Crystal & Symmetry & System & Theory & Energy of formation [eV per atom] & measured \\
\hline
W3FeB3 & Cmcm & - & DFT-r2SCAN & -0.4 & - \\
AlLiSi$_{2}$O$_{3}$N$_{2}$ & P6$_{3}$/mmc & - & DFT-r2SCAN & -2.0 & - \\
Ga$_{3}$InTe$_{4}$ & Pm & - & r²SCAN+rVV10 & -0.4 & - \\
NbHfN$_{2}$ & R$\bar{3}$m & - & DFT-PBEsol & -1.6 & - \\
MgF$_{2}$ & Fd$\bar{3}$m & - & r²SCAN+rVV10 & -3.6 & MgF2 (P42/mnm): formation enthalpy -263.5 kcal/mol (single crystal, 298 K) \\
wolframite NbInO$_{4}$ & - & - & r²SCANh & -2.5 & - \\
ZrNiTe$_{2}$ & P$\bar{3}$m1 & - & DFT-r2SCAN & -0.6 & - \\
PtSi & I4/mcm & - & DFT-r2SCAN & -0.4 & PtSi (Pnma): formation enthalpy -0.62 eV/atom (298.15 K) \\
GeSi$_{2}$ & Pbam & - & r²SCAN+rVV10 & 0.0 & - \\
BN & P6$_{3}$mc & - & r²SCAN+rVV10 & -1.4 & BN (phase not stated): formation enthalpy -252.4 kJ/mol, or -1.308 eV/atom (298 K) \\
Ir$_{2}$Ca$_{4}$Si & P4/mmm & - & DFT-r2SCAN & -0.3 & - \\
Sn$_{9}$Cd$_{11}$Li$_{18}$SbHS$_{39}$ & P1 & - & DFT-r2SCAN & -0.9 & - \\
CuBiSI$_{2}$ & P3m1 & - & r²SCAN+rVV10 & -0.4 & - \\
HfGe & P2$_{1}$/m & - & DFT-r2SCAN & -0.7 & - \\
YPdHgTe & Cmcm & no spin & DFT-r2SCAN & -0.8 & - \\
CdSb$_{2}$ & I4$_{1}$22 & - & r²SCAN+rVV10 & 0.0 & - \\